According to PET-MAD-S 1.6 (machine-learned potential), TaMoC2 (P-6) (remark: without LO-TO splitting) has an ω_max(Γ) of 804 cm-1.

At the PET-OMat-S (machine-learned potential) level, NbGeAs (I4mm) (remark: without LO-TO splitting) shows an ω_max(Γ) of 226 cm-1.

At the rVV10 level, Zr2WS2Se4 (P3m1) (remark: without LO-TO splitting) shows an ω_max(Γ) of 319 cm-1.

At the rVV10 level, VSe2 (R3m) (at 4 GPa) (remark: without LO-TO splitting) shows an ω_max(Γ) of 329 cm-1.

According to rVV10, Hf2PtS4Se2 (P3m1) (remark: without LO-TO splitting) has an ω_max(Γ) of 313 cm-1.

At the HSE06 level, SrSe4 (C2/c) (remark: doubtful: this method may have relaxed the cell to another structure than the given one; without LO-TO splitting) shows an ω_max(Γ) of 259 cm-1.

At the PET-OMAD-S (machine-learned potential) level, SrAg2Te2 (I4/mmm) (remark: without LO-TO splitting) shows an ω_max(Γ) of 126 cm-1.

According to r2SCAN, In4GaAsSb4 (R3m) (remark: without LO-TO splitting) has an ω_max(Γ) of 211 cm-1.

At the PBEsol level, Pt8NiPd (P4/m) (remark: without LO-TO splitting) shows an ω_max(Γ) of 206 cm-1.

According to r2SCAN, AgCNS (Pnnm) (+1.5% (001) biaxial strain, out-of-plane dimension fixed) (remark: without LO-TO splitting) has an ω_max(Γ) of 2178 cm-1. Measurements on unstrained AgCNS (C2/c) find a highest zone-centre phonon of 2150 cm⁻¹ (powder, Raman).

At the HSE03 level, half-Heusler CuMgBi (at a pressure of 3 GPa) (remark: without LO-TO splitting) shows an ω_max(Γ) of 201 cm-1.

According to r2SCAN, YIn3GaN5 (R3m) (remark: without LO-TO splitting) has an ω_max(Γ) of 669 cm-1.